Q: What does r2SCAN+rVV10 give for zircon-type LuPO₄?
A: The bulk modulus is 169 GPa.
Experimentally, LuPO4 (I41/amd) has a bulk modulus of 184 GPa (powder, high-pressure X-ray diffraction).